Simulation summary

Task: estimate the PBEsol result for monoclinic In2Ag2Se3S (Pm) ([010] axis strained uniaxially by +2%) (remark: without LO-TO splitting).
Answer: highest zone-center phonon frequency 330 cm⁻¹

Q: What does PBEsol give for CdZn3Se3Te (Cm) (-3% uniaxial strain along [001]) (remark: without LO-TO splitting)?
A: The highest zone-center phonon frequency is 205 cm⁻¹.

Task: estimate the PET-OMAD-S (machine-learned potential) result for monoclinic SbTeSe (C2/m) (remark: without LO-TO splitting).
Answer: highest zone-center phonon frequency 205 cm⁻¹

Task: estimate the r2SCAN result for monoclinic Bi2RbKS4 (C2) (remark: without LO-TO splitting).
Answer: highest zone-center phonon frequency 294 cm⁻¹

Q: What does PET-OMat-S (machine-learned potential) give for orthorhombic TiHf3C4 (Pmmm) (remark: without LO-TO splitting)?
A: The highest zone-center phonon frequency is 693 cm⁻¹.

Q: What does r2SCAN give for Ba2SeH2 (I4/mmm) (+0.5% biaxial strain in the (100) plane) (remark: without LO-TO splitting)?
A: The highest zone-center phonon frequency is 850 cm⁻¹.

Q: What does vdW-DF-cx give for tetragonal Mn2V (I4/mmm) (remark: without LO-TO splitting)?
A: The highest zone-center phonon frequency is 345 cm⁻¹.

Task: estimate the PBEsol result for MgHgZn2S4 (P-4m2) (remark: without LO-TO splitting).
Answer: highest zone-center phonon frequency 379 cm⁻¹

Task: estimate the r2SCAN result for Mo2P3 (P-6m2) (+2.25% biaxial strain in the (0001) plane) (remark: without LO-TO splitting).
Answer: highest zone-center phonon frequency 556 cm⁻¹

Q: What does PBEsol give for tetragonal AlGa2InP4 (P-42m) (remark: without LO-TO splitting)?
A: The highest zone-center phonon frequency is 422 cm⁻¹.

Q: What does PET-OMat-S (machine-learned potential) give for tetragonal GaPd2Y3 (P4/mmm) (remark: without LO-TO splitting)?
A: The highest zone-center phonon frequency is 171 cm⁻¹.

Q: What does r2SCAN give for In5NP2As2 (R3m) (-0.8% biaxial strain in the (0001) plane) (remark: without LO-TO splitting)?
A: The highest zone-center phonon frequency is 510 cm⁻¹.

Q: What does PET-MAD-S 1.6 (machine-learned potential) give for hexagonal BiTeF (P6_3mc) (remark: without LO-TO splitting)?
A: The highest zone-center phonon frequency is 213 cm⁻¹.

Task: estimate the HSE06+D3(BJ) result for CdF2 (P3m1) (remark: without LO-TO splitting).
Answer: highest zone-center phonon frequency 331 cm⁻¹
Experiment gives CdF2 (Fm-3m) a highest zone-centre phonon of 315 cm⁻¹ (300 K, Raman scattering).

Task: estimate the PBEsol result for orthorhombic Ge3SnO8 (Cmmm) (remark: without LO-TO splitting).
Answer: highest zone-center phonon frequency 803 cm⁻¹

Q: What does PET-OMat-S (machine-learned potential) give for rutile-type ZrO2 (P4_2/mnm) (under 2 GPa pressure) (remark: without LO-TO splitting)?
A: The highest zone-center phonon frequency is 757 cm⁻¹.
Measurements on ZrO2 (monoclinic, P21/c) at ambient pressure find a highest zone-centre phonon of 757 cm⁻¹ (highest Raman-active mode, Raman spectroscopy).

Q: What does PET-MAD-S 1.6 (machine-learned potential) give for tetragonal AgCd2BaGe (I4mm) (remark: without LO-TO splitting)?
A: The highest zone-center phonon frequency is 168 cm⁻¹.

Task: estimate the r2SCAN result for monoclinic TiCu2STe2 (C2/m) (remark: without LO-TO splitting).
Answer: highest zone-center phonon frequency 319 cm⁻¹

Task: estimate the r2SCAN result for orthorhombic VYO4 (Cmcm) (remark: without LO-TO splitting).
Answer: highest zone-center phonon frequency 942 cm⁻¹
Experiment gives VYO4 (I41/amd) a highest zone-centre phonon of 892 cm⁻¹ (Raman scattering).

Q: What does PBEsol give for tetragonal CdAu4Ni (P4/mmm) (remark: without LO-TO splitting)?
A: The highest zone-center phonon frequency is 211 cm⁻¹.

Task: estimate the MACE-MPA-0 (machine-learned potential) result for tetragonal Bi2O2Te (I4/mmm) (under biaxial strain of +1.6% in the (110) plane) (remark: without LO-TO splitting).
Answer: highest zone-center phonon frequency 409 cm⁻¹

Q: What does r2SCAN+D3(BJ) give for B2BrI5 (Pm) (at 2 GPa) (remark: without LO-TO splitting)?
A: The highest zone-center phonon frequency is 755 cm⁻¹.

Q: What does HSE06 give for K2TlAsCl6 (R3) (+0.8% biaxial strain in the (11-20) plane) (remark: doubtful: the cells may differ in a second way, such as a distortion that only some of them made, so their differences needn't come from the stated change; without LO-TO splitting)?
A: The highest zone-center phonon frequency is 260 cm⁻¹.

Task: estimate the PET-MAD-S 1.6 (machine-learned potential) result for rhombohedral Pb7S2SeTe4 (R3m) (remark: without LO-TO splitting).
Answer: highest zone-center phonon frequency 212 cm⁻¹